Computed values

| compound | symmetry | case | method | calculated energy band gap [eV] | experiment |
|---|---|---|---|---|---|
| scheelite SrWO4 | I41/a | at 10 GPa | HSE06@PBE | 6.34 | - |
| GaSb-I | - | - | PBE0 | 1.48 | band gap 0.67 eV |